First-principles data

## YNiAuZn (space group R3m, #160)
LDA results
atomic volume: 17.2 Å^3/atom

## CSi$_5$ (space group P2/m, #10)
PET-OMAD-S (machine-learned potential) results
atomic volume: 16.3 Å^3/atom

## PbSnSSe (space group R3m, #160), under biaxial strain of -2% in the (0001) plane
PBEsol results
atomic volume: 25.4 Å^3/atom

## KSnFI$_2$ (space group P2$_1$/m, #11), under biaxial strain of +3% in the (001) plane
HSE06+D3(BJ) results
atomic volume: 30.9 Å^3/atom

## In2C3N6 (space group C2/m)
r2SCAN+D4 results
atomic volume: 11.5 Å^3/atom

## LaPdMnGe$_2$ (space group I$\bar{4}$m2, #119), under an applied pressure of 5 GPa
r²SCAN results
atomic volume: 18.7 Å^3/atom

## CaCdAg4 (space group F-43m)
r2SCAN-L results
atomic volume: 20.8 Å^3/atom

## Cd$_3$Mg$_3$Se$_5$Te (space group P3m1, #156)
MACE-MPA-0 (machine-learned potential) results
atomic volume: 29.9 Å^3/atom

## LaIrGaN (space group P4/nmm, #129)
PBEsol results
atomic volume: 17.0 Å^3/atom

## hexagonal magnesium diboride, uniaxial strain ∥ [11$\bar{2}$0]: +3%
PET-OMAD-S (machine-learned potential) results
atomic volume: 9.7 Å^3/atom
measured: unstrained MgB2 (P6/mmm): volume 9.68 Å³/atom (diffraction)

## SbB$_3$As$_4$ (space group P$\bar{4}$m2, #115)
PET-MAD-S 1.6 (machine-learned potential) results
atomic volume: 17.2 Å^3/atom

## ordered Mg$_{0.4}$Cd$_{0.6}$S$_{0.8}$Te$_{0.2}$ (space group R3m, #160)
PBEsol results
atomic volume: 25.8 Å^3/atom